* (100) orthorhombic PdAl3 surface (space group Pnma), film 6.7 angstroms in thickness: DFT-LDA work function Φ 4.1 eV
* Pt8Au (space group I4/mmm), neutral O interstitial, 27-atom cell, Pt-rich: DFT (PBEsol) formation energy 2.3 eV
* (100) tetragonal Hf5RhSb2 surface (space group I4/mcm), film 10.9 angstroms in thickness: MACE-MPA-0 (machine-learned potential) surface energy per unit area 1.2 J/m2
* orthorhombic MoSSe (space group Pmma), S_Se^×, calculated in a cell of 24 atoms: r2SCAN+D3(BJ) average outward breathing displacement of the defect's nearest neighbours -0.024 Å, greatest distance moved by any host atom 0.029 Å
* (100) monoclinic YAgS2 surface (space group P2/m), film 6.5 angstroms in thickness: DFT-LDA (remark: doubtful: it includes the strain energy of another functional's geometry) surface energy per unit area 0.5 J/m2
* ScIn2CrO6 (space group R3), Mg substituting for Cr, 1 in 4: HSE06 hybrid DFT theoretical maximum gap around the Fermi energy 3.049 eV, theoretical E_LUMO − E_HOMO 0.000 eV, M_tot per cell 8 μ_B, largest on-site spin moment 2.410 μ_B
* tetragonal Cu2HgI4 (cuprous mercuric iodide) (space group P-42m), Br_I, 1 in every 16 substituted: GFN1-xTB (tight binding) (remark: doubtful) theoretical maximum gap around the Fermi energy 2.643 eV [measured: Cu2HgI4 (I-42m): band gap 1.96 eV (film, optical measurement)]
* monoclinic MgPd6Ag5 (space group C2/m), V_Ag^× (site 1 of 3), calculated in a cell of 36 atoms: r2SCAN+D3(BJ) mean density of states in a window of roughly ±0.4 eV centred on E_F 0.424 states/eV per atom
* monoclinic SrGe2Sb2 (space group C2/m): r2SCAN meta-GGA lattice constant a 7.391 Å, unit cell dimension b 4.277 Å, c lattice constant 9.399 Å, density 5.516 g/cm3, avg. NN distance r_NN 2.897 Å, mean Sr–neighbor distance (6 nearest neighbors) 3.342 Å
* rhombohedral TaSi6C7 (space group R3m), N_C (site 2 of 7), with 14.3% nitrogen: PBEsol+SOC mean density of states in a window of roughly ±0.4 eV centred on E_F 0.166 states/eV per atom
* (100) monoclinic Mg4NiO5 surface (space group C2/m), film 4.3 angstroms in thickness: HSE06 hybrid DFT (remark: doubtful) magnetization M 0.1 μ_B/atom
* La3Ag2Zn, (110) thin film, parent-cubic {110} orientation, thickness of about 11 Å, with replacement of the outermost lanthanum by yttrium: vdW-DF2 mean density of states in a window of roughly ±0.2 eV centred on E_F 1.140 states/eV per atom